rhombohedral Al1 As5 B4 (R3m)
functional: PET-MAD-S 1.6 (machine-learned potential)
remark: without LO-TO splitting
top zone-centre optical mode: 671 cm^-1

Mo1 S2 Se2 Sn1, atomically thin sheet, on the lattice of ZrSnS2Se2
functional: PBEsol
remark: doubtful
workfunction: 5.6 eV

Ti3GeO8 (Cm)
functional: MACE-MPA-0+D3(BJ) (machine-learned potential)
formation energy from the elements: -2.9 eV atom⁻¹

tetragonal Ag3 Ba2 La1 O6 (P4/mmm)
functional: r2SCAN+rVV10
calculated bandgap energy: 0.0 eV

rhombohedral Ni3 Pd1 Si4 (R3)
functional: MACE-MPA-0 (machine-learned potential)
remark: without LO-TO splitting
top zone-centre optical mode: 348 cm^-1

tetragonal Cl6 In1 Li1 Tl2 (P4/mmm)
functional: HSE06@PBE
calculated smallest direct gap: 2.633 eV

tetragonal ordered BaHf0.5Zr0.5O3 (P4/mmm), at 1.5 GPa
functional: vdW-DF
remark: doubtful
hole effective mass m_h* harmonically averaged over directions: 1.218 m_e

trigonal ordered Sn0.25Ge0.75 (P-3m1), +1.6% biaxial strain in the (0001) plane
functional: PBE
calculated bandgap energy: 0.0 eV

orthorhombic Mg4 O7 Zn3 (Imm2), +3% biaxial strain in the (010) plane, other dimensions held
functional: MACE-MPA-0+D3(BJ) (machine-learned potential)
strain energy: 19.02 meV per atom
average in-plane stress (tensile positive): 9.694 GPa

tetragonal Ge1 Pd1 V1 (P4/nmm)
functional: r2SCAN
average volume per atom: 15 A^3/atom

monoclinic O9 Pb3 Sn1 Ti2 (Cm)
functional: SevenNet-l3i5+D3(BJ) (machine-learned potential)
wavenumber of the lowest-lying optical phonon at the Brillouin zone centre (negative if imaginary): -35.64 cm^-1

tetragonal ordered GeS0.5Te0.5 (P4/mmm)
functional: PET-OMat-S (machine-learned potential)
average volume per atom: 24 A^3/atom

InS, sheet, -0.75% uniaxial strain in its plane, at right angles to a shortest lattice vector
functional: PBEsol
nearest-neighbor distance averaged over all atoms: 2.509 angstrom
geometric thickness (center to center of the outermost atoms): 5.166 angstrom
minimum distance from In to its nearest neighbors: 2.509 angstrom
longest center-to-vertex distance in the In coordination polyhedron: 2.769 angstrom
transverse in-plane strain ε_trans: 0.232 %

ZrVC2 (P4/mmm)
functional: r2SCAN
elastic stiffness coefficient c13: 113.5 GPa
elastic stiffness coefficient c33: 546.7 GPa
elastic stiffness coefficient c44: 173.2 GPa
Poisson's ratio ν_H in the Hill approximation: 0.208
longitudinal sound velocity v_l (polycrystalline): 8.924 km/s
polycrystalline transverse sound velocity: 5.421 km/s

monoclinic ordered MoSe0.5Te1.5 (P2_1/m), +3.38% shear strain between [001] and [010]
functional: rev-vdW-DF2
calculated bandgap energy: 0.0 eV

hexagonal Co4 Ge1 Pt1 (P-6m2)
functional: MACE-MPA-0 (machine-learned potential)
remark: without LO-TO splitting
top zone-centre optical mode: 259 cm^-1

InYAl2N4 (Cm)
functional: PBEsol
hole effective mass m_h* harmonically averaged over directions: 1.577 m_e

In6AlP4As3 (R3m)
functional: GFN1-xTB (tight binding)
bulk modulus B_0: 61 GPa

TiCr3Al2C2 (P3m1), +2.4% uniaxial strain along [11-20]
functional: PBEsol
electronic density of states near the Fermi level (within about 0.2 eV): 0.606 states/eV per atom
strain energy: 6.174 meV per atom
tension-positive uniaxial stress: 7.107 GPa

half-Heusler NbFeSb
functional: r2SCAN
unit-cell parameter a: 5.924 angstrom
ρ_calc: 8.643 g/cm³
nearest-neighbor distance averaged over all atoms: 2.565 angstrom
experiment: a = 5.95 Å (half-Heusler, ceramic)

trigonal Cd1 S2 Te1 Zn2 (P3m1), -0.5% biaxial strain in the (11-20) plane
functional: PBEsol
strain energy: 0.472 meV per atom
average in-plane stress (tensile positive): -0.517 GPa

monoclinic Fe2 O1 Ti4 (C2/m), +1.5% biaxial strain in the (001) plane
functional: PET-OMAD-S (machine-learned potential)
average volume per atom: 13 A^3/atom
experiment: unstrained Fe2 O1 Ti4 (Fd-3m): volume = 12.82 Å³/atom (diffraction)

trigonal Si2 Sn1 (P3m1)
functional: PBEsol
formation energy from the elements: 0.1 eV atom⁻¹

fcc Cu
functional: PBEsol
average volume per atom: 11 A^3/atom
experiment: volume = 11.79 Å³/atom (293 K, diffraction)

rhombohedral Au1 Br1 Cl1 Na1 (R3m)
functional: MACE-MPA-0 (machine-learned potential)
remark: without LO-TO splitting
top zone-centre optical mode: 214 cm^-1

trigonal Cd5 S5 Se1 Zn1 (P3m1)
functional: PET-OMAD-S (machine-learned potential)
bulk modulus B_0: 60 GPa

trigonal La1 O3 Y1 (P3m1)
functional: MACE-MPA-0 (machine-learned potential)
elastic stiffness coefficient c11: 186.0 GPa
elastic stiffness coefficient c12: 132.7 GPa
elastic stiffness coefficient c13: 80.82 GPa
elastic stiffness coefficient c33: 138.8 GPa
elastic stiffness coefficient c44: 62.39 GPa

zincblende GaAs (F-43m)
functional: Tersoff (force field)
average volume per atom: 23 A^3/atom
experiment: volume = 22.59 Å³/atom (diffraction)

cubic Ru1 V1 (Pm-3m), on the lattice of VFe
functional: PET-OMat-S (machine-learned potential)
remark: without LO-TO splitting
top zone-centre optical mode: 215 cm^-1

antifluorite Mg2Sn, on the lattice of Mg2Pb
functional: vdW-DF-cx
Hill shear modulus: 28.34 GPa
polycrystalline Young's modulus (Hill): 68.57 GPa
elastic stiffness coefficient c11: 71.76 GPa
elastic stiffness coefficient c12: 23.21 GPa
elastic stiffness coefficient c44: 31.42 GPa
Poisson's ratio ν_H in the Hill approximation: 0.210
experiment: unstrained Mg2Sn (Fm-3m): shear modulus = 34.2 GPa (Voigt average from measured stiffnesses), C11 = 82 GPa, C12 = 20.8 GPa, C44 = 36.6 GPa (300 K)

YScAl2O6 (P-3m1)
functional: GW (G0W0 from PBEsol)
calculated smallest direct gap: 5.978 eV

monoclinic Ge1 N4 Si2 (Pm), -1.2% biaxial strain in the (100) plane
functional: LDA
calculated smallest direct gap: 3.926 eV